First-principles data

SrO2 (I4/mmm) by HSE06 => calculated smallest direct gap 4.620 eV
Cd2AsN3 (Cmc21) by HSE06 => calculated smallest direct gap 2.068 eV
C6H8Br2N2Ni (P2/c), on the lattice of C6H8Cl2N2Ni by M06-2X => calculated smallest direct gap 7.150 eV
Rb2CdGeTe4 (I-42m) by PBEsol => calculated smallest direct gap 0.730 eV
HfGe2Si3N8 (Cc) by optB88-vdW => calculated smallest direct gap 3.049 eV
chalcopyrite ZnGeAs2 (I-42d), at 1 GPa by r²SCAN0 => calculated smallest direct gap 1.873 eV [experimental value: ZnGeAs2 (chalcopyrite, I-42d) at ambient pressure: band gap = 1.16 eV]
ordered Cd0.25Hg0.75S (R3m) by PBE0 => calculated smallest direct gap 1.212 eV
InAlGa4Sc2O12 (C2), -2% uniaxial strain along [100] by HSE06 => calculated smallest direct gap 4.551 eV
LuSiNO2 (Imma), on the lattice of LuTiNO2 by B1WC => calculated smallest direct gap 2.644 eV, median energy of the optical transitions 8.860 eV
NaLaTi2O6 (P4/mmm) by mBJ => calculated smallest direct gap 3.286 eV
TiBi2CaO6 (R3), at 16 GPa by TPSSh => calculated smallest direct gap 3.558 eV
21H-SiC (P3m1), +3% biaxial strain in the (0001) plane, other dimensions held by DD-RSH-CAM => calculated smallest direct gap 3.896 eV [experimental value: unstrained SiC (3C, F-43m): smallest direct gap = 6.0 eV (298 K)]
YbTlO2 (R-3m) by HSE06 (remark: 4f levels left out) => calculated smallest direct gap 2.186 eV
Al6Si5 (R-3c), +2% uniaxial strain along [0001], other dimensions held by MVS => calculated smallest direct gap 1.253 eV
WCo2Si3 (P-4m2), +0.8% biaxial strain in the (001) plane by PBEsol => calculated smallest direct gap 0.437 eV
ordered Hg0.6Zn0.4S (Cm) by AM05 => calculated smallest direct gap 0.571 eV
CO2 phase III, at 4 GPa by PBEsol+D3 => calculated smallest direct gap 6.827 eV
C14H4S12 (P-1), at 6 GPa by HSE06+D3(BJ) => calculated smallest direct gap 1.480 eV
Hf2LiN3 (P-3m1) by DD-PBE0 => calculated smallest direct gap 3.533 eV
In2Zn2O5 (P-3m1), on the lattice of Sc2Zn2O5 by RS-DDH => calculated smallest direct gap 2.802 eV
NiPt2Zr3Ge3 (P3m1), -1% biaxial strain in the (11-20) plane by DSH+SOC => calculated smallest direct gap 1.583 eV
Sn4TeS7 (P3m1), +3% biaxial strain in the (0001) plane by HSE06+D3(BJ) => calculated smallest direct gap 1.713 eV
AlGa2N3 (P3m1) by PBE0 => calculated smallest direct gap 4.520 eV [experimental value: AlGa2N3 (alloy, P63mc): band gap = 4.09 eV (film, photoluminescence peak)]
ThNaKCl6 (Cm) by N12-SX => calculated smallest direct gap 6.785 eV